Calculated properties

GGA-PBEsol run on monoclinic Ge3Si3N8 (Pm), +1.5% biaxial strain in the (001) plane finished: lattice constant a = 7.939 Å, lattice constant b = 3.039 Å, lattice constant c = 7.788 Å, density = 4.238 g/cm³, mean distance to the nearest neighbour = 1.771 Å, shortest distance from Ge to its first shell of neighbours = 1.818 Å
GGA-PBE run on monoclinic W2MoGeSi5 (Cm), -1% uniaxial strain along [010] finished: lattice constant a = 12.16 Å, lattice constant b = 4.546 Å, lattice constant c = 4.588 Å, density = 9.019 g/cm³, mean distance to the nearest neighbour = 2.611 Å, shortest distance from Mo to its first shell of neighbours = 2.614 Å
LDA run on InAl2GaS6 (R3), +3.6% biaxial strain in the (11-20) plane finished: lattice constant a = 6.268 Å, lattice constant c = 17.13 Å, density = 3.808 g/cm³, mean distance to the nearest neighbour = 2.394 Å, shortest distance from Al to its first shell of neighbours = 2.351 Å, longest distance from Al to its first shell of neighbours = 2.542 Å
GGA-PBEsol run on ferruccite (NaBF4) finished: lattice constant a = 6.838 Å, lattice constant b = 6.170 Å, lattice constant c = 6.849 Å, density = 2.524 g/cm³, mean distance to the nearest neighbour = 1.556 Å, shortest distance from F to its first shell of neighbours = 1.404 Å [expt.: a = 6.837, b = 6.262, c = 6.792 Å (diffraction, on the paper's own axes), density = 2.4 g/cm³ (ferruccite)]
GGA-PBEsol run on monoclinic GaAlO3 (Cm), -1.6% biaxial strain in the (100) plane finished: lattice constant a = 12.23 Å, lattice constant b = 2.936 Å, lattice constant c = 5.646 Å, density = 4.870 g/cm³, mean distance to the nearest neighbour = 1.820 Å, shortest distance from O to its first shell of neighbours = 1.771 Å
LDA run on tetragonal Zr2GeSiO8 (I-4) finished: lattice constant a = 4.778 Å, lattice constant c = 10.40 Å, density = 5.750 g/cm³, mean distance to the nearest neighbour = 1.780 Å, shortest distance from Zr to its first shell of neighbours = 2.100 Å, longest distance from Zr to its first shell of neighbours = 2.275 Å
GGA-PBEsol run on rhombohedral TaNb3Co8 (R3m) finished: lattice constant a = 4.699 Å, lattice constant c = 23.01 Å, density = 10.54 g/cm³, mean distance to the nearest neighbour = 2.472 Å, shortest distance from Nb to its first shell of neighbours = 2.731 Å, longest distance from Nb to its first shell of neighbours = 2.899 Å
GGA-PBE run on calcite-type ScBO3, at 6 GPa finished: lattice constant a = 4.764 Å, lattice constant c = 15.16 Å, density = 3.470 g/cm³, mean distance to the nearest neighbour = 1.529 Å, shortest distance from O to its first shell of neighbours = 1.382 Å, longest distance from O to its first shell of neighbours = 1.382 Å [expt.: ScBO3 (R-3c) at ambient pressure: a = 4.759, c = 15.321 Å; ScBO3 (calcite type, R-3c) at ambient pressure: density = 3.45 g/cm³]
PBE+U run on CsCdFeF6 (Imma) finished: lattice constant a = 7.761 Å, lattice constant b = 7.816 Å, lattice constant c = 10.83 Å
GGA-PBE run on monoclinic W7Mo (C2/m) finished: lattice constant a = 5.507 Å, lattice constant b = 8.990 Å, lattice constant c = 5.511 Å, density = 17.86 g/cm³, mean distance to the nearest neighbour = 2.752 Å, β of the conventional cell = 109.5 °
GGA-PBE run on AgAu2Sn (F-43m) finished: lattice constant a = 6.818 Å, density = 13.01 g/cm³, mean distance to the nearest neighbour = 2.952 Å
GGA-PBEsol run on orthorhombic TaNbN2 (Pmm2) finished: lattice constant a = 2.863 Å, lattice constant b = 2.930 Å, lattice constant c = 5.072 Å, density = 11.78 g/cm³, mean distance to the nearest neighbour = 2.207 Å, shortest distance from N to its first shell of neighbours = 2.198 Å